First-principles data

[GW (G0W0@LDA)] KSr2AsI2 in P-6m2, keeping the RbSr2AsI2 lattice: computed smallest valence-to-conduction band gap at the same k-point = 1.448 eV
[DFT (PBE)] V2TaNbO8 in Imm2, -0.8% [010] uniaxial strain: first-shell V bond distance (max.) = 2.043 Å, mean transverse normal strain = 0.149 %
[DFT-LDA] ZrSi3O8 in Cmmm: mass per unit volume = 4.760 g/cc, average nearest-neighbor distance ⟨d_NN⟩ = 1.800 Å, cell parameter a = 5.967 Å, lattice parameter b = 6.244 Å, length of lattice vector c = 5.683 Å, mean bond length between the Si site and its 6 nearest neighbours = 1.805 Å
[GFN1-xTB (tight binding)] TlTi5S8 in C2/m, (001)-plane biaxial strain: -2.4%: atomic volume = 17.2 Å³/atom
[DFT (PBEsol)] YNi2B2C in I4/mmm: ρλ along the c-axis = 13.12 10⁻¹⁶ Ω m²
[r2SCAN meta-GGA] ferroelectric LiNbO3 in R3c: atomic volume = 10.6 Å³/atom [expt.: volume 10.62 Å³/atom (300 K, diffraction)]
[DFT (PBE)] OsSe2 in Pnnm: computed smallest valence-to-conduction band gap at the same k-point = 0.717 eV
[PBEsol+D3] delafossite CuInO2, (11-20)-plane biaxial strain: -1.6%: computed bandgap energy = 0.40 eV
[DFT (PBEsol)] Ta3NbC4 in C2/m, (001)-plane biaxial strain: +2%: atomic volume = 11.3 Å³/atom
[DFT-LDA] Sc2TeSe in P3m1: DOS within ~0.4 eV of E_F = 0.582 states/eV per atom
[DFT (PBEsol)] CsKTe in F-43m: atomic volume = 51.3 Å³/atom
[DFT (PBE)] HoCo8NiSi2 in I4_1/amd: atomic volume = 12.1 Å³/atom